First-principles data

r2SCAN meta-GGA gives Be2O4Ti in R-3 a volume of 9.8 Å³/atom. r2SCAN meta-GGA predicts that Ba4Hf3O10 in I4/mmm has a volume of 15.5 Å³/atom. r²SCAN+rVV10 predicts that Zn2Sb3I in C2/c has a volume of 29.2 Å³/atom. r2SCAN meta-GGA gives Nb4Ir3B6 in P-6m2 (no spin) a volume of 11.2 Å³/atom. r2SCAN meta-GGA predicts that Ni2TiY in Amm2 (NM calculation) has a volume of 16.7 Å³/atom. DFT (PBEsol) predicts that BaSc2Zr2C3 in P21/m has a volume of 21.5 Å³/atom. r2SCAN meta-GGA gives B6Er2Rh in Pbam a volume of 10.5 Å³/atom. r²SCAN+rVV10 predicts that BaRu2Sc4Sn in Cmcm has a volume of 23.5 Å³/atom. r2SCAN meta-GGA predicts that O27Si8W4 in P4 has a volume of 15.3 Å³/atom. r²SCAN+rVV10 gives GeS3Sc6 in P21/m a volume of 19.6 Å³/atom. r2SCAN meta-GGA predicts that Sc2Si2O7 in P43212 has a volume of 10.7 Å³/atom. Experiment gives Sc2Si2O7 (C2/m) a volume of 11.47 Å³/atom (diffraction). r²SCANh predicts that MoGa6Al7Sb6As7O in P1 has a volume of 24.7 Å³/atom.